{"compound": "CrFeIr2", "space_group": "P2/m", "method": "OFR2", "remark": "doubtful", "volume [Å³ per atom]": 13}
{"compound": "MnRu5Ga4", "space_group": "P4/mmm", "method": "DFT-r2SCAN", "volume [Å³ per atom]": 13}
{"compound": "rhombohedral ZrAl2BaO6", "space_group": "#155", "method": "DFT-PBEsol", "volume [Å³ per atom]": 11}
{"compound": "gahnite (Al2ZnO4)", "system": "+2.4% biaxial strain in the (111) plane", "expt.": "unstrained Al2ZnO4 (Fd-3m): volume 9.46 Å³/atom (diffraction)", "method": "DFT-r2SCAN", "volume [Å³ per atom]": 10}
{"compound": "monoclinic Sn5S2SeTe2", "space_group": "#12", "method": "DFT-PBEsol", "volume [Å³ per atom]": 27}
{"compound": "rock-salt YN", "space_group": "#225", "system": "-0.5% biaxial strain in the (111) plane", "expt.": "unstrained YN (Fm-3m): volume 14.50 Å³/atom (diffraction)", "method": "DFT-r2SCAN", "volume [Å³ per atom]": 15}
{"compound": "hexagonal Al6In2Mn", "space_group": "#190", "method": "SevenNet-l3i5 (machine-learned potential)", "volume [Å³ per atom]": 19}
{"compound": "Pb2FeAsO6", "space_group": "Fm-3m", "method": "DFT-r2SCAN", "remark": "not the ground state", "volume [Å³ per atom]": 12}
{"compound": "BaAg2TiSSe3", "space_group": "Cm", "method": "r²SCAN-L", "volume [Å³ per atom]": 26}
{"compound": "TiCu2Al", "space_group": "Fm-3m", "expt.": "volume 13.66 Å³/atom (diffraction)", "method": "AM05", "volume [Å³ per atom]": 13}
{"compound": "orthorhombic AgC2N3", "space_group": "#63", "expt.": "AgC2N3 (Pnma): volume 14.53 Å³/atom (diffraction)", "method": "PET-MAD-S 1.6+D3(BJ) (machine-learned potential)", "volume [Å³ per atom]": 14}
{"compound": "monoclinic Ni4Fe5Si3", "space_group": "#12", "method": "DFT-PBEsol", "volume [Å³ per atom]": 11}
{"compound": "In2Ga5P6Sb", "space_group": "R3m", "system": "+0.75% biaxial strain in the (0001) plane", "method": "DFT-r2SCAN", "volume [Å³ per atom]": 23}
{"compound": "rhombohedral Sn5Si8C", "space_group": "#160", "method": "DFT-r2SCAN", "volume [Å³ per atom]": 24}
{"compound": "cubic AlRuSr2O6", "space_group": "#225", "system": "-1% biaxial strain in the (001) plane", "method": "DFT-PBEsol", "remark": "not the ground state", "volume [Å³ per atom]": 11}
{"compound": "Ge-III", "system": "+1.5% biaxial strain in the (100) plane", "expt.": "unstrained Ge (P43212): volume 20.45 Å³/atom (diffraction)", "method": "DFT-r2SCAN", "volume [Å³ per atom]": 21}
{"compound": "trigonal Mg2TaTi3C2", "space_group": "#156", "method": "PET-MAD-S 1.6 (machine-learned potential)", "volume [Å³ per atom]": 15}
{"compound": "tetragonal Ag2LiPSe4", "space_group": "#82", "method": "DFT-PBEsol", "volume [Å³ per atom]": 23}
{"compound": "triclinic C4H5NO4S", "space_group": "#2", "expt.": "volume 10.29 Å³/atom (150 K, diffraction)", "method": "DFT (LDA)", "volume [Å³ per atom]": 9}
{"compound": "triclinic C4H5N3O5", "space_group": "#2", "system": "+1.5% biaxial strain in the (001) plane", "expt.": "unstrained C4H5N3O5 (P-1): volume 9.84 Å³/atom (170 K, diffraction)", "method": "SevenNet-0+D3(BJ) (machine-learned potential)", "volume [Å³ per atom]": 10}
{"compound": "orthorhombic ZrBi2Cu2O4SeS", "space_group": "#63", "method": "DFT-PBEsol", "volume [Å³ per atom]": 15}
{"compound": "cubic BiSnAg4", "space_group": "#216", "method": "DFT-r2SCAN", "volume [Å³ per atom]": 21}
{"compound": "Al5P2AsSb2", "space_group": "Imm2", "system": "at 3 GPa", "method": "DFT-r2SCAN", "volume [Å³ per atom]": 23}
{"compound": "inverse Heusler Fe2CoSi", "space_group": "F-43m", "method": "DFT (LDA)", "volume [Å³ per atom]": 10}